Comparing methods with experiment: Poisson's ratio

ceria (CeO2) (Fm-3m): calculated: DFT (r2SCAN) 0.32; DFT (PBEsol) 0.317; PBE0 0.325 | experiment: 0.3 (fluorite, 298 K); 0.311 (cubic)
fcc Co: calculated: DFT (PBEsol) 0.293; DFT-LDA 0.295; DFT (PBE) 0.293 | experiment: 0.337 (β (fcc), 298 K)
CaMgSi2O6 (C2/c): calculated: DFT (r2SCAN) 0.28 | experiment: 0.25 (diopside, isotropic Voigt-Reuss-Hill average from single-crystal elastic constants)
Ruddlesden-Popper SrGd2Al2O7: calculated: DFT (r2SCAN) 0.25 | experiment: 0.243 (polycrystal, sound velocity)